DFT results

Within HSE06, triclinic Lu2MnRhO6 [P-1, #2] is found to have a computed band gap of 2.37 eV. rhombohedral Hf(CN2)2 [R-3, #148] was studied in HSE06, where its computed band gap equals 4.32 eV. monoclinic Sr2PtTiO6 [P21/c, #14] was studied in HSE06, where its computed band gap equals 2.65 eV. Within GGA-PBEsol, orthorhombic RuSi [Pnma, #62] is found to have a computed band gap of 0.00 eV. When RuSi (P213) is measured, the band gap is 0.26 eV (electrical transport). hexagonal Th3MnSi5 [P-62c, #190] was studied in r²SCAN, where its computed band gap equals 0.00 eV. tetragonal Ti2Co5Al [I41/amd, #141] was studied in r²SCAN, where its computed band gap equals 0.00 eV. Within HSE06, trigonal Zr2GeO6 [P321, #150] is found to have a computed band gap of 5.00 eV. Within r²SCAN, cubic Gd3GaO [Pm-3m, #221] is found to have a computed band gap of 0.00 eV. Within r²SCAN, triclinic MnPd15AsS15 [P1, #1] is found to have a computed band gap of 0.00 eV. monoclinic K3NaSn2S6 [C2/m, #12] was studied in HSE06, where its computed band gap equals 2.54 eV. monoclinic CsPa3O2N4 [C2/c, #15] was studied in r²SCAN+rVV10, where its computed band gap equals 1.75 eV. Within r²SCAN, rhombohedral Zr4C2ON [R-3m, #166] is found to have a computed band gap of 0.00 eV. monoclinic Na2Mg2NiGa4Al18Ti2O41 [Cm, #8] was studied in HSE06, where its computed band gap equals 2.98 eV. Within HSE06, ZrV2O7 [Pa-3] is found to have a computed band gap of 4.14 eV. In the lab, it shows an optical gap of 2.05 eV (ceramic, 298 K, UV-vis absorption). Within HSE06, YZr2O5Cl [P-3m1] is found to have a computed band gap of 5.27 eV. cubic V2TeO7 [P213, #198] was studied in HSE06, where its computed band gap equals 2.44 eV.